| formula | symmetry | case | functional | remark | calculated band gap [eV] | measured |
|---|---|---|---|---|---|---|
| ordered YP$_{0.25}$Sb$_{0.75}$ | Cmmm | on the lattice of Sc4PSb3 | HSE | - | 0.0 | - |
| BaF$_{4}$Sn | Amm2 | - | DD-r2SCANH | - | 6.0 | - |
| Cu$_{4}$YZn$_{2}$ | I4/mmm | +2.25% biaxial strain in the (001) plane | LDA | - | 0.0 | - |
| Ag$_{3}$Au$_{2}$ | R-3m | - | HSE | - | 0.0 | - |
| Z-phase CrNTa | - | - | rMGGAC | - | 0.0 | - |
| HfO$_{8}$Si$_{2}$Zr | I-4 | -1.2% biaxial strain in the (001) plane | HSEsol | - | 6.1 | - |
| Pd7Cu | Fm-3m | - | HSE12+SOC | - | 0.0 | - |
| BaLaAu2Sn2 | P-3m1 | +0.5% uniaxial strain along [0001] | GGA-PBEsol | - | 0.0 | - |
| CoRu$_{2}$ | P6$_{3}$/mmc | on the lattice of Fe2Co | GGA-PBEsol | - | 0.0 | - |
| AgMgSr$_{2}$ | Amm2 | - | HSE | doubtful: it relaxed to a cell whose proportions differ from the given one's by over 8% | 0.0 | - |
| ordered PbS$_{0.5}$Te$_{0.5}$ | R-3m | - | evGW@r2SCAN | - | 0.9 | - |
| Al$_{2}$GaN$_{3}$ | Imm2 | +1% biaxial strain in the (001) plane | GLLB-SC | - | 5.1 | Al2GaN3 (alloy, P63mc): band gap 4.87 eV (film, optical transmittance and reflectance) |
| AgPSe | Pnma | - | r²SCAN | - | 0.0 | - |
| half-Heusler TiPtGe | F-43m | - | rSCAN | - | 1.1 | - |
| Ba2GeO4 | I4/mmm | +1% uniaxial strain along [001] | TASK | - | 4.0 | - |
| Y2ZnPd3 | R-3m | - | rVV10 | - | 0.0 | - |